When BiMn4O3(SeO3)3 (P1) is calculated with r²SCAN+U, the computed smallest direct gap is 0.96 eV.
We ran hybrid DFT (HSE06) on HgPt2I6 (P-1) and found that its computed smallest direct gap is 1.89 eV.
We ran hybrid DFT (HSE06) on Cu4BS3 (R-3) and found that its computed smallest direct gap is 2.30 eV, its ρ is 4.74 g/cm3 and its formation energy with respect to competing phases is 184 meV atom⁻¹.
When Bi2Sn5Te6Se2 (P-3m1) is calculated with hybrid DFT (HSE06), the computed smallest direct gap is 0.43 eV.
When Ba2OI2 (Ibam) is calculated with hybrid DFT (HSE06), the computed smallest direct gap is 4.27 eV.
We ran HSE06+D3 on ZnAsO2Cl (P21) and found that its computed smallest direct gap is 4.66 eV, its ρ is 4.06 g/cm3 and its formation energy with respect to competing phases is 66 meV atom⁻¹.
When K2CoF6 (Fm-3m) is calculated with r²SCAN+U, the computed smallest direct gap is 2.37 eV.
When KLa2CuS6 (C2/c) is calculated with hybrid DFT (HSE06), the computed smallest direct gap is 2.42 eV. Measurements on it find a band gap of 2.4 eV (powder, 295 K, diffuse reflectance).